{"compound": "tetragonal Ir2HfSc", "space_group": "No. 123", "method": "DFT-HSE06", "calculated band gap [eV]": 0.00}
{"compound": "rhombohedral In5As4Sb", "space_group": "No. 160", "method": "GAM", "formation energy [eV per atom]": -0.09}
{"compound": "Al2AsSb", "space_group": "R3m", "system": "+3% uniaxial strain along [0001], other dimensions held", "method": "DFT-r2SCAN", "calculated smallest direct gap [eV]": 0.754}
{"compound": "cubic Sn3GaAu4Mg4", "space_group": "No. 215", "system": "lattice parameters set to Mg4Au4Al3Ga values", "method": "DFT-PBEsol", "remark": "without LO-TO splitting", "highest zone-center phonon frequency [cm⁻¹]": 280}
{"compound": "Mg2ScPd3", "space_group": "P4/mmm", "method": "WC", "formation energy [eV per atom]": -0.79}
{"compound": "rhombohedral Co4P4SeS3", "space_group": "No. 146", "method": "DFT-r2SCAN", "mean electron effective mass [electron masses]": 3.32}
{"compound": "TiRh2Al", "space_group": "P4/mmm", "method": "PET-MAD-S 1.6 (machine-learned potential)", "remark": "doubtful: it relaxed to a cell whose proportions differ from the given one's by over 8%", "elastic constant C44 [GPa]": 75.43, "Poisson's ratio (Hill average)": 0.372, "longitudinal speed of sound in a polycrystal [km/s]": 5.314, "transverse speed of sound in a polycrystal [km/s]": 2.402, "elastic Debye temperature [K]": 333.2}
{"compound": "PdCu4Sn", "space_group": "F-43m", "method": "HSEsol", "calculated band gap [eV]": 0.00}
{"compound": "monoclinic PdRb2AsP", "space_group": "No. 11", "system": "(001) plane strained biaxially by -1.2%", "method": "DFT-PBEsol", "remark": "doubtful", "mean electronic relative permittivity": 7.776, "long-wavelength refractive index (mean over directions)": 2.788}
{"compound": "rhombohedral ZrLa2BaO6", "space_group": "No. 146", "method": "DFT-r2SCAN", "remark": "without LO-TO splitting", "highest zone-center phonon frequency [cm⁻¹]": 598}
{"compound": "antiperovskite Sr3NSb", "space_group": "No. 221", "system": "(001) plane strained biaxially by -2%", "method": "DFT-r2SCAN", "calculated smallest direct gap [eV]": 0.361, "experiment": "unstrained Sr3NSb (Pm-3m): band gap = 1.15 eV (powder, diffuse reflectance)"}
{"compound": "trigonal Ti2Hf2P", "space_group": "No. 164", "method": "DFT-HSE06", "bulk modulus [GPa]": 117}
{"compound": "L12 SnNi3", "method": "mBEEF", "density of states within about 0.2 eV of the Fermi level [states/eV per atom]": 0.659, "mean Fermi velocity [10⁵ m/s]": 1.498}
{"compound": "orthorhombic KRbS", "space_group": "No. 62", "method": "DFT-HSE06", "volume [Å³ per atom]": 32.9}
{"compound": "monoclinic V2SrO6", "space_group": "No. 12", "system": "(010) plane strained biaxially by +2.4%", "method": "DFT-PBEsol", "remark": "without LO-TO splitting", "highest zone-center phonon frequency [cm⁻¹]": 921}
{"compound": "rhombohedral TiSiC2", "space_group": "No. 160", "system": "+1% [0001] uniaxial strain", "method": "DFT-r2SCAN", "lattice constant a [Å]": 3.177, "lattice constant c [Å]": 16.19, "density [g/cm³]": 3.519, "mean distance to the nearest neighbour [Å]": 1.937, "shortest distance from C to its first shell of neighbours [Å]": 1.910, "longest distance from C to its first shell of neighbours [Å]": 2.100}
{"compound": "AlAs", "method": "vdW-DF3-opt1", "formation energy [eV per atom]": -0.51, "experiment": "formation enthalpy = -27.8 kcal/mol, or -0.603 eV/atom (298 K)"}
{"compound": "orthorhombic Cd3MgSe2Te2", "space_group": "No. 38", "method": "DFT-HSE06", "calculated band gap [eV]": 1.64}
{"compound": "trigonal MoNbZr", "space_group": "No. 156", "method": "optPBE-vdW", "density of states within about 0.2 eV of the Fermi level [states/eV per atom]": 1.146, "mean Fermi velocity [10⁵ m/s]": 3.847, "Drude plasma energy (mean over directions) [eV]": 5.875, "Drude plasma energy (in the basal plane) [eV]": 5.549, "Drude plasma energy (along c) [eV]": 6.478, "resistivity times mean free path, ρλ (mean over directions) [10⁻¹⁶ Ω m²]": 7.248}
{"compound": "hexagonal MnTe", "space_group": "No. 194", "method": "DFT-PBEsol", "remark": "not the ground state", "density [g/cm³]": 7.310, "mean distance to the nearest neighbour [Å]": 2.767, "lattice constant a [Å]": 4.130, "lattice constant c [Å]": 5.614, "mean distance from the Mn site to its 8 nearest neighbours [Å]": 2.777, "experiment": "MnTe (hexagonal, P63/mmc): density = 6 g/cm³ (298 K)"}
{"compound": "hexagonal Ru6TiW", "space_group": "No. 187", "method": "GAM", "volume [Å³ per atom]": 14.2}
{"compound": "monoclinic TeSe2", "space_group": "No. 5", "method": "r2SCAN+rVV10", "remark": "doubtful: it relaxed to a cell whose proportions differ from the given one's by over 8%", "formation energy [eV per atom]": -0.01}
{"compound": "cubic CdPd7", "space_group": "No. 225", "system": "+1.2% [110] uniaxial strain", "method": "r2SCAN+D3(BJ)", "volume [Å³ per atom]": 15.1}
{"compound": "trigonal GaCo2Ge2", "space_group": "No. 164", "method": "DFT-PBEsol", "elastic constant C33 [GPa]": 342.8, "elastic constant C44 [GPa]": 60.91, "Drude plasma energy (mean over directions) [eV]": 3.959, "Drude plasma energy (in the basal plane) [eV]": 4.302, "Drude plasma energy (along c) [eV]": 3.165, "resistivity times mean free path, ρλ (mean over directions) [10⁻¹⁶ Ω m²]": 16.49}
{"compound": "Hf2ZrSe4S2", "space_group": "Cm", "method": "PET-MAD-S 1.6 (machine-learned potential)", "formation energy [eV per atom]": -1.57}
{"compound": "orthorhombic Bi3Ru5CoMn3", "space_group": "No. 44", "method": "DFT-PBEsol", "volume [Å³ per atom]": 15.3}
{"compound": "rock salt PbTe", "system": "+1.2% [111] uniaxial strain", "method": "SevenNet-0 (machine-learned potential)", "remark": "without LO-TO splitting", "highest zone-center phonon frequency [cm⁻¹]": 48, "experiment": "unstrained PbTe (Fm-3m): highest zone-centre phonon = 31.69 cm⁻¹ (300 K, zone-centre TO phonon)"}
{"compound": "monoclinic PbMn10Si", "space_group": "No. 12", "method": "DFT-PBEsol", "remark": "doubtful; without LO-TO splitting", "highest zone-center phonon frequency [cm⁻¹]": 333}
{"compound": "trigonal IrLaSr", "space_group": "No. 156", "method": "DFT-HSE06", "bulk modulus [GPa]": 25}
{"compound": "Fe2CoNi3", "space_group": "P2/m", "method": "DFT-HSE06", "remark": "doubtful: the cell isn't fully relaxed", "net magnetic moment [μB per atom]": 1.75}
{"compound": "tetragonal NiTi2", "space_group": "No. 140", "system": "lattice parameters set to Hf2Ni values", "method": "DFT-r2SCAN", "remark": "without LO-TO splitting", "highest zone-center phonon frequency [cm⁻¹]": 185}
{"compound": "triclinic RbKI2BrCl", "space_group": "No. 1", "method": "DFT-PBEsol", "density [g/cm³]": 3.394, "mean distance to the nearest neighbour [Å]": 3.017, "lattice constant a [Å]": 6.525, "lattice constant b [Å]": 6.538, "lattice constant c [Å]": 11.57, "mean distance from Rb to its 5 nearest neighbours [Å]": 3.325}